Calculated properties

1. molybdenite (MoS2) (P63/mmc), Mn(Mo) defect: HSE06 d_min(Mn–S), q = -2 2.31 angstrom, displacement of Mn from the lattice site in charge state -2 0.01 angstrom
2. SiC (P63mc), Sn_Si at the C-core 30° Shockley partial in the basal plane, 4H polytype, Burgers vector 1/3⟨1-100⟩, line along ⟨11-20⟩, glide plane (0001), core structure: glide set, with its core atoms paired along the line, one defect per 12.3 Å of line: r2SCAN distance between tin and its closest atom in the bulk, charge 0 2.09 angstrom, Löwdin atomic charge on Sn in the bulk (q = 0) 1.09 e, relaxation volume in the bulk, charge state 0 9.6 Å3
3. gas-phase dissociation InMe3(CO)⁺ → InMe3 + CO⁺: ωB97M-V//ωB97X-D3(BJ) (remark: not checked against measurements) 0 K dissociation energy 6.48 eV
4. AlB2-type ZrB2 (P6/mmm): r2SCAN length of lattice vector a 3.167 angstrom, cell parameter along the c axis 3.551 angstrom [expt.: a = 3.169, c = 3.53 Å]
5. shorted MIM structure with nickel-terminated NiAl(001) plates and a (001)-oriented P4mm BaTiO3 insulator, 17 cation layers, TiO2-terminated, CsCl-type NiAl strained to match the film, abrupt interfaces, single domain, layers numbered from the interface the polarization points away from: r2SCAN+rVV10 (remark: not checked against measurements) layer-resolved density of states at EF for cation layer 1 0.19 per eV per cation, layer-resolved density of states at EF for cation layer 2 0.0044 per eV per cation, layer-resolved density of states at EF for cation layer 3 0.021 per eV per cation, layer-resolved density of states at EF for cation layer 4 0.00030 per eV per cation, layer-resolved density of states at EF for cation layer 5 0.0072 per eV per cation, layer-resolved density of states at EF for cation layer 6 0.00018 per eV per cation
6. Be-doped, O-deficient tetragonal ZrO2 (P42/nmc) with Be on 3.12% of cation sites and compensating vacancies on 1.56% of O sites, lattice-matched to the polar phase's (001) plane under -2% biaxial strain, own minimum-energy orientation, cation disorder from a single Zr31BeO63 SQS: r2SCAN (remark: not checked against measurements) mean high-frequency relative permittivity 5.00
7. wurtzite GaN with Zr on 18.8% of the cation sites and compensating vacancies on 6.25% of the cation sites, stress-free, one quasi-random Ga36Zr9N48 cell: PBEsol (remark: the same calculation in r2SCAN+rVV10 missed its lab check) high-frequency relative permittivity ε∞ perpendicular to c 6.37, out-of-plane optical dielectric constant (parallel to c) 6.60
8. LuNiBC (P4/nmm), r2SCAN structure: PBEsol average Fermi velocity 5.75 ×10⁵ m/s
9. aqueous [TiO(C3H4O4)(H2O)4]²⁺, distorted octahedral, singlet, ligand bound by 1 carboxyl O, protonated at carboxyl O ×2; ligand, in any protonation state: malonate: B3LYP-D4/C-PCM with no outer waters Ti–O(carboxyl) bond length 2.364 angstrom, bond distance between titanium and the oxo oxygen 1.611 angstrom, shortest Ti–O(aqua) bond length 2.062 angstrom, longest Ti–O(aqua) distance 2.094 angstrom
10. an O vacancy in amorphous In-Ga oxide (In:Ga = 1:2), 180-atom sample no. 8, Fermi level at the conduction band minimum, against ½O2: HSE06 (relaxed in HSE06) (remark: a learned potential made the glass; not checked against measurements; corrected for the glass's own relaxation; a lower path may be missing) ΔEf(min) + ΔEm(long-range) for charge state +2 4.16 eV
11. gas-phase proton-transfer reaction SiH2I2 + HCOOH → SiHI2OCHO + H2: ωB97X-D3(BJ) length of the reacting Si–H bond in the first reactant 1.48 angstrom, MBO(Si–H) for the reacting bond in the first reactant 0.94, q(Si) (Hirshfeld, reactant 1) 0.24 e, H–O bond length (reacting bond, second reactant) 0.97 angstrom, second-reactant Mayer bond order for the H–O bond that undergoes reaction 0.95
12. SiH2(NHtBu)2 adsorbed on bare α-Al2O3(0001), non-dissociative adsorption, θ = 0.73 nm⁻²: r2SCAN+rVV10 (remark: partly dissociated, with a bond stretched by over 18%; a bond of the surface opens) energy cost of deforming the surface to its adsorbed geometry 1.91 eV, adsorbate distortion energy 4.33 eV, interaction energy of the strained adsorbate and surface in the distortion/interaction analysis -9.42 eV, non-local dispersion part of the adsorption energy -0.73 eV
13. cyclo[CH2CH2CH2CHCH]* on Al/Sc-terminated Al3Sc(111): RPBE//rev-vdW-DF2 (remark: the same calculation in rev-vdW-DF2 missed its lab check) surface binding energy of the adsorbate, Eb (negative if bound) 0.22 eV, reaction energy of formation from gaseous CH4 and gaseous H2 5.59 eV
14. yttrium–gallium co-doped tetragonal Hf0.5Zr0.5O2 (P42/nmc), on 3.12% and 3.12% of cation sites respectively, with 1.56% of O sites vacant as compensation, zero pressure, one Hf15Zr15YGaO63 SQS: HSE06 (remark: not checked against measurements; the tetragonal cell is distorted, and is tetragonal only on average) mean high-frequency relative permittivity 4.51
15. the reaction RuO(cymene)* → RuO* + cymene* on Ru(10-15), cymene: p-cymene: harmonic transition-state theory on rev-vdW-DF2 (remark: this method missed its lab check on barriers; a bond is so stretched that an adsorbate may be little more than its pieces; the path may not begin at the reactant's pose) log10(k1/s⁻¹), forward step, T = 200 °C 10.5, log10(k1/s⁻¹), forward step, T = 300 °C 11.0, log10(k1/s⁻¹), forward step, T = 400 °C 11.3
16. O at the coincidence interface of Cu(111) with O-terminated α-quartz SiO2(0001), most stable site, one solute atom per 0.66 nm², matched at 4:1 surface cells, rotated by 0°, SiO2 strained by 2.8% and 2.8%: r2SCAN (remark: an idealized interface, with no sites tried inside the SiO2) smallest O-Cu spacing around the O solute 1.85 angstrom, net atomic charge of the O solute (Bader) -1.03 e, Voronoi volume of the O solute 11.8 Å3
17. amorphous phase of In-Ga-Zn-O with 5:1:3 cation stoichiometry, O atom (bonded to 1 In, 1 Ga and 2 Zn; to 1 In, 1 Ga and 1 Zn without the defect; 3.92 Å from the defect) at an O vacancy (charge 0; the missing O was bonded to 4 In; nearest metals In at 1.7 Å, In at 1.9 Å, In at 2.1 Å, In at 2.6 Å and Zn at 3.2 Å): HSE06 on r2SCAN geometries (remark: such values missed their lab check; a learned potential made the glass; it may ionize in a larger cell; the sign means little, as η is near 1) oxygen-17 quadrupolar coupling C_Q -3.39 MHz
18. bare (100)-oriented MgO substrate, etch step CH3Cl(g) → CH3 (on 1 O) + Cl (on 1 Mg) (CH3Cl breaking its C-Cl bond), 1.41 nm² surface cell: rev-vdW-DF2//r2SCAN+rVV10 (remark: not checked against measurements) ΔE‡ relative to the adsorbed reactants 1.70 eV, saddle-point energy relative to the separated-reactant asymptote 1.38 eV, backward activation energy Ea,b 1.59 eV, overall activation energy (maximum energy increase from any state to any subsequent state) 1.70 eV
19. GaAl7N8 (Cm), W(Al) defect, at the 4b lattice site of an ordered alloy, with 4 nitrogen neighbours averaging 1.89 Å from the site, grown to favour this defect most, with tungsten at a chemical potential of 0 eV and aluminum at -2.23 eV, taking the pure elements as zero: r2SCAN with HSE06 band edges (remark: an unsure finite-size correction; not checked against measurements) E_f(q = +3, EF = E_VBM) -3.65 eV, E_f(q = -3, EF = E_VBM) 20.05 eV
20. InGaZnO4 (amorphous, low density, 5.24 g/cm³), In atom (bonded to 5 O at 2.05 to 2.20 Å) (the lower in coupling of 2 such), undefected host, quenched structure no. 1: r2SCAN (remark: such values missed their lab check, which had only other elements; a learned potential made the glass; the sign means little, as η is near 1) ¹¹⁵In C_Q -239 MHz, quadrupole asymmetry parameter η 0.95
21. SiH3I adsorbed on Si-terminated C54-TiSi2(111): r2SCAN+rVV10//rev-vdW-DF2 (remark: the same calculation in rev-vdW-DF2 missed its lab check; a pose with a barely broken bond is lower; some starts fell apart, so it may be short-lived) surface binding energy of the adsorbate, Eb (negative if bound) -0.36 eV, formation energy relative to SiH4(g), HI(g) and H2(g) -1.05 eV
22. ZrNiGa (P-62m): LAK (remark: not checked against measurements; the lattice has imaginary phonons at 295 K in one or more functionals) ballistic conductance per unit area across the (0001) plane 0.572 ×10¹⁵ S/m², ballistic conductance per unit area across the (10-10) plane 0.0722 ×10¹⁵ S/m², ballistic conductance per unit area across the (11-20) plane 0.0731 ×10¹⁵ S/m², ballistic conductance per unit area across the (10-11) plane 0.495 ×10¹⁵ S/m², orientation-averaged ballistic conductance per unit area 0.294 ×10¹⁵ S/m²
23. dissociative electron attachment to gas-phase WHF yielding F⁻ and WH: PBE0-D3(BJ)//ωB97X-D3(BJ) (remark: not checked against measurements) thermochemical threshold Eth(0 K) 2.27 eV
24. α-GaN, Cu(Ga) defect, charge 0, spin 1, about Cs symmetry, nucleus: Ga with 4 N at 1.91 to 1.95 Å, 3.22 Å from the atom with the most spin, mean of 2 alike: r2SCAN on HSE06 geometries ⁶⁹Ga quadrupole coupling constant -6.52 MHz, ∫(ρ↑ − ρ↓) dV over the atom's Voronoi cell -0.002 electrons
25. β-ZrF4 (100) surface, reaction Zr(CF3COO)2* + F* + CF3COOH(g) → Zr(CF3COO)3* + HF(g) at a top Zr atom (originally bonded to 6 F), 1.54 nm² surface cell: ωB97M-V//r2SCAN+rVV10 (remark: not checked against measurements) ligand-uptake reaction energy -0.35 eV
26. amorphous phase of In-Ga-Zn-O with 1:3:6 cation stoichiometry, O atom (neighbours Ga at 1.89 Å (which has 4 O), Ga at 1.97 Å (3 O), Zn at 2.15 Å (5 O), Zn at 2.18 Å (4 O); 2.55 Å from the defect) at an O vacancy holding one H (charge -1; as H on metal; the missing O was bonded to 2 Ga and 1 Zn; nearest metals Ga at 1.8 Å, Zn at 2.0 Å, Ga at 2.4 Å, Zn at 2.5 Å and Zn at 3.1 Å): LAK on r2SCAN geometries (remark: such values missed their lab check; a learned potential made the glass; it may ionize in a larger cell; metals trap two of the electrons, and in HSE06 such forms are almost never as stable as charge +1) oxygen-17 quadrupolar coupling C_Q -0.95 MHz, quadrupole asymmetry parameter η 0.47
27. LiRhGa2 (Fm-3m), r2SCAN structure: r2SCAN ρ₀λ product (constant mean free path approximation) 8.19 ×10⁻¹⁶ Ω m²
28. the gas-phase dissociation ReOF2⁺ → ReOF⁺ + F: ωB97M-V//ωB97X-D3(BJ) (remark: not checked against measurements; a ground state's spin is unsure) 0 K dissociation energy 5.02 eV
29. SiF3 on Si/Ir(211) at an Si precoverage of 16.4 atoms/nm², surface cell area 1.09 nm²: rev-vdW-DF2 (remark: the surface itself rearranges; the layer rearranges into a lower form than its reference; the layer is metastable) shortest Si_ads–Si_surf distance 2.34 angstrom, largest F-Si bond length inside the adsorbate 1.60 angstrom
30. the reaction Ni(tmeda)Cl2(g) + [Al(N(CH3)2)3]2(g) → Ni(s) + 2 Al(N(CH3)2)2Cl(g) + tmeda(g) + 2 CH3NCH2(g) + H2(g), tmeda: tetramethylethylenediamine: ωB97M(2) with measured sublimation enthalpies (remark: the same calculation in ωB97M-V missed its lab check) ΔH_rxn(298 K) 3.95 eV
31. OH-terminated α-cristobalite SiO2(101) with 4.9 single Si-OH groups per nm², gain peak (mostly the symmetric C-H stretch of CH2 bonded to two C) in the infrared difference spectrum (after less before, reacting groups only, field normal to the surface, 20 cm-1 line width) of the step O-H* + Ru(EtCp)(dmpd) → O-Ru(EtCp)* + Hdmpd (dmpd = 2,4-dimethylpentadienyl), cell area 1.6 nm²: r2SCAN+rVV10 (remark: not checked against measurements; the product may have lower forms) ΔIIR gained per cell (equal-height single line) 23 km/mol
32. diamond cubic Si, F(i)-Zn(Si), charge 0, spin 1/2, about Cs symmetry, nucleus: Zn with 1 F at 2.07 Å and 3 Si at 2.32 to 2.51 Å, part of the defect, 2.51 Å from the atom with the most spin: PBEsol on HSE06 geometries (remark: the isotropic part lacks core polarization) a_iso(⁶⁷Zn) -6.83 MHz, Zn-67 anisotropic HFCC A_dip (A∥ = A_iso + 2A_dip) 8.23 MHz